DFT results

compound  symmetry  case  functional  remark  result  expt.
TmTb2Co3Al8  Immm  -  PBE  -  formation energy per atom -0.4 eV/atom  -
copper scandium aluminum oxide Cu₂ScAlO₄  P3̄m1  -  PBEsol+U  doubtful  directional harmonic mean hole mass ⟨1/mh*⟩⁻¹ 2.734 m0  -
cadmium sulfide CdS  P6₃/mmc  (112̄0) plane strained biaxially by +3%, remaining dimensions unchanged  HSE06@PBE  -  calculated direct gap Eg,dir 1.000 eV  unstrained CdS (P63mc): band gap = 2.42 eV
iridium palladium silicide IrPdSi₂  Pmm2  -  PET-OMat-S (machine-learned potential)  doubtful: it relaxed to a cell whose proportions differ from the given one's by over 8%  G_Hill 55.31 GPa; Hill Young's modulus EH 150.7 GPa; Poisson's ratio (Voigt–Reuss–Hill average) 0.362; longitudinal wave velocity of the polycrystalline aggregate 4.962 km/s; transverse acoustic velocity vT in polycrystalline form 2.306 km/s; Debye temperature derived from elastic moduli 319.6 K  -
Si₂As₃PO₁₄  P1  -  HSE06@PBE  -  calculated Eg 4.7 eV  -
CoPd2NiGe4  Pm  at 9 GPa  LDA  -  distance from cobalt to the furthest atom in its first coordination sphere 2.869 angstrom; relative volume variation -4.719 %  -
Ga₄As₃F₃  C2  -  PET-MAD-S 1.6 (machine-learned potential)  -  lowest q = 0 optical phonon frequency ν_opt (minus sign if imaginary) 68.49 cm-1  -
Cd5ZnSSe5  Pm  -  Stillinger-Weber (force field)  without LO-TO splitting  highest phonon wavenumber at q = 0 (without LO–TO splitting) 403 cm-1  -
ordered InTe₀.₅Se₀.₅  -  atomically thin sheet  r2SCAN  doubtful  CBM depth below vacuum 4.4 eV  -
AgLi2F3  I4/mmm  -  PBEsol  -  V/N 12 Å^3/atom  -
tungsten molybdenum oxide W₂MoO₉  Cmmm  +2% isotropic strain within the (001) plane  PBEsol  -  distance from oxygen to the furthest atom in its first coordination sphere 1.937 angstrom; out-of-plane strain ε⊥ for the (001) orientation -0.227 %  -
potassium magnesium antimonide KMgSb  P4/nmm  -2% isotropic strain within the (001) plane  PBE  -  out-of-plane strain ε⊥ for the (001) orientation 1.540 %  -
ordered Cs₀.₅Li₀.₅PbCl₃  P4/mmm  pressure: 1.5 GPa  PBE  -  relative volume variation -6.192 %  -
lithium bismuth oxide LiBiO₂  P6̄m2  -  PBE+D3(BJ)  doubtful  cell length c 4.557 angstrom  -
ordered Cd₀.₅Zn₀.₅O  Pmc2₁  under uniaxial strain of +1.5% in the [100] direction  PBE  doubtful: the gap is so narrow that the bands may be crossed or inverted  calculated Eg 0.1 eV  -
ZnGa₄ intermetallic  Ccce  -  PBE  -  formation energy per atom 0.0 eV/atom  -
Li₂NbAsO₆  R3  -  PBE  -  C33 111.9 GPa; C44 16.63 GPa; Poisson's ratio (Voigt–Reuss–Hill average) 0.311; longitudinal wave velocity of the polycrystalline aggregate 5.569 km/s; transverse acoustic velocity vT in polycrystalline form 2.918 km/s; Debye temperature derived from elastic moduli 441.2 K  -
half-Heusler TiPtGe  F4̄3m  under uniaxial strain of +2.4% in the [001] direction  PBE  -  strain energy per atom 3.199 meV atom⁻¹; uniaxial stress (tension positive) 2.449 GPa  -
InGaSbI  P3m1  -  rev-vdW-DF2  -  calculated Eg 0.0 eV  -
Fe₂PtNi intermetallic  R3̄m  -  EAM (force field)  -  G_Hill 42.67 GPa; Hill Young's modulus EH 117.5 GPa; C11 258.7 GPa; C12 130.2 GPa; C13 96.43 GPa; C33 266.8 GPa  -
ordered Cd₀.₂₅Zn₀.₇₅Se  P4̄3m  -  PBEsol  -  unit-cell edge length a 5.745 angstrom; ρ_calc 5.468 g/cc; ⟨dNN⟩ 2.471 angstrom  -
hafnium molybdenum nitride HfMo₂N₃  C2/m  ordered, space group C2/m, 50% unlike pairs  SCAN  -  DOS near EF (about ±0.4 eV) 0.278 states/eV per atom  -
Hf3S3Te2Se  P31m  +1% uniaxial strain along [11-20]  PBE+D3(BJ)  -  average transverse strain -0.177 %  -
Li₂SbNbO₆  R3̄  under uniaxial strain of +1.5% in the [0001] direction  GW (G0W0 from PBE)  -  calculated direct gap Eg,dir 4.925 eV  -
Nb₇Co₆ intermetallic  R3̄m  +2% isotropic strain within the (0001) plane  PBEsol  -  DOS near EF (about ±0.4 eV) 1.063 states/eV per atom; strain energy per atom 13.01 meV atom⁻¹; mean in-plane stress (negative in compression) 7.451 GPa  -
Mn6RuPtN2  P4/mmm  -  WC  doubtful  calculated Eg 0.0 eV  -
MoRu intermetallic  P3̄m1  -  TPSS  doubtful: it includes the strain energy of another functional's geometry  formation energy per atom 0.2 eV/atom  -
WNbS3Se  P3m1  -  PBE+D3(BJ)  -  formation energy per atom -1.0 eV/atom  -
ordered PbTi₀.₅Hf₀.₅O₃  P4/mmm  pressure: 4 GPa  PBEsol  -  directional harmonic mean hole mass ⟨1/mh*⟩⁻¹ 0.412 m0  -
ordered Al₀.₅In₀.₅GaO₃  P3̄m1  -1.5% isotropic strain within the (101̄0) plane  MACE-MPA-0 (machine-learned potential)  -  V/N 11 Å^3/atom  -
ordered W₀.₂₅Mo₀.₇₅S₁.₅Se₀.₅  Pm  under uniaxial strain of -1% in the [010] direction  PET-OMat-S+D3(BJ) (machine-learned potential)  -  V/N 18 Å^3/atom  -
ε-FeSi  P2₁3  under uniaxial strain of +1.6% in the [111] direction  PBE  doubtful: the gap is so narrow that the bands may be crossed or inverted  calculated direct gap Eg,dir 0.146 eV  unstrained FeSi (cubic FeSi (B20), P213): smallest direct gap = 0.07 eV (single crystal, 7 K, spectroscopic ellipsometry)